{"compound": "LiCu2SbS4", "space_group": "I-42m, tetragonal", "method": "HSE", "volume [Å³/atom]": 20.4}
{"compound": "Sr2TaVO6", "space_group": "C2/m, monoclinic", "method": "r²SCAN+U", "volume [Å³/atom]": 12.5}
{"compound": "CoRuCl6", "space_group": "R-3", "method": "r²SCAN+U", "volume [Å³/atom]": 21.1}
{"compound": "CsYBr3", "space_group": "P63/mmc, hexagonal", "method": "r²SCAN+rVV10", "volume [Å³/atom]": 35.6}
{"compound": "orthorhombic Bi2MoO6", "method": "r²SCANh", "volume [Å³/atom]": 13.9, "experiment": "volume = 13.62 Å³/atom (diffraction)"}
{"compound": "Rb2PtAs2", "space_group": "Cmcm, orthorhombic", "method": "r²SCAN+rVV10", "volume [Å³/atom]": 28.9}
{"compound": "BaAuAs", "space_group": "I41md, tetragonal", "method": "r²SCAN", "volume [Å³/atom]": 27.4}
{"compound": "PbHgMoO5", "space_group": "P-1", "method": "r²SCAN", "volume [Å³/atom]": 15.5}
{"compound": "ZrMn6Sn4As2", "space_group": "P6/mmm, hexagonal", "method": "r²SCAN", "volume [Å³/atom]": 18.4}
{"compound": "LaPtAl4Si2", "space_group": "P4/mmm, tetragonal", "method": "GGA-PBE", "volume [Å³/atom]": 18.6}
{"compound": "Mn2Fe4AlS8", "space_group": "C2", "method": "r²SCAN", "volume [Å³/atom]": 20.4}
{"compound": "Mn3SnBi2", "space_group": "P63/mmc", "method": "r²SCAN", "volume [Å³/atom]": 23.1}
{"compound": "Sr3O2I2", "space_group": "Pnma, orthorhombic", "method": "r²SCAN", "volume [Å³/atom]": 32.8}
{"compound": "MgZn2MnO4", "space_group": "P3m1, trigonal", "method": "r²SCAN+U+rVV10", "volume [Å³/atom]": 12.1}
{"compound": "MnFe3Co2", "space_group": "P-3m1, trigonal", "method": "r²SCAN", "volume [Å³/atom]": 11.7}
{"compound": "Cs2MnI4", "space_group": "P21/m, monoclinic", "method": "GGA-PBE", "volume [Å³/atom]": 51.9}
{"compound": "MnWO3F3", "space_group": "P1, triclinic", "method": "r²SCAN+U", "volume [Å³/atom]": 13.1}
{"compound": "NaAsTe2", "space_group": "Cc, monoclinic", "method": "r²SCANh", "volume [Å³/atom]": 32.8}
{"compound": "CaFe2O4 (calcium ferrite)", "space_group": "R-3m, rhombohedral", "method": "r²SCAN", "volume [Å³/atom]": 12.3}
{"compound": "KCr2SbO6", "space_group": "Cmcm, orthorhombic", "method": "r²SCAN", "volume [Å³/atom]": 15.1}
{"compound": "Ca2AgGa", "space_group": "Fm-3m, cubic", "method": "r²SCAN", "volume [Å³/atom]": 24.7}
{"compound": "Na3LiGe2O6", "space_group": "C2/m, monoclinic", "method": "r²SCAN", "volume [Å³/atom]": 9.8}
{"compound": "K3Bi2(PO4)3", "space_group": "P-3, trigonal", "method": "HSEsol", "volume [Å³/atom]": 15.1, "experiment": "K3Bi2(PO4)3 (C2/c): volume = 14.39 Å³/atom (293 K, diffraction)"}
{"compound": "AgBrCl4", "space_group": "C2221, orthorhombic", "method": "GGA-PBE", "volume [Å³/atom]": 39.5}